Calculated properties

B2 nickel monoaluminide; PBEsol; electronic DOS in a window of about ±0.2 eV centered on the Fermi energy: 0.408 states/eV per atom; average Fermi velocity: 7.200 10⁵ m/s; VRH shear modulus G: 79.20 GPa; modulus of elasticity (Hill average): 206.2 GPa; polycrystalline Poisson's ratio ν (Hill average): 0.302; aggregate compressional wave velocity VP: 6.780 km/s; vs lab value: shear modulus = 70 GPa (single crystal, aggregate average of measured single-crystal constants), Young's modulus = 188 GPa, Poisson's ratio = 0.313 (polycrystal, 295 K)
chalcopyrite copper aluminium ditelluride, under biaxial strain of +3% in the (001) plane, other dimensions fixed; PET-OMAD-S (machine-learned potential); strain energy per atom: 16.80 meV atom⁻¹; average in-plane normal stress (+ tensile, − compressive): 3.112 GPa
Rh8Ge (#139); PBEsol; mean atomic volume: 13.6 Å³ per atom
Ta3Co7FeAl (#156); LDA (remark: doubtful: it includes the strain energy of another functional's geometry); formation enthalpy: -0.25 eV per atom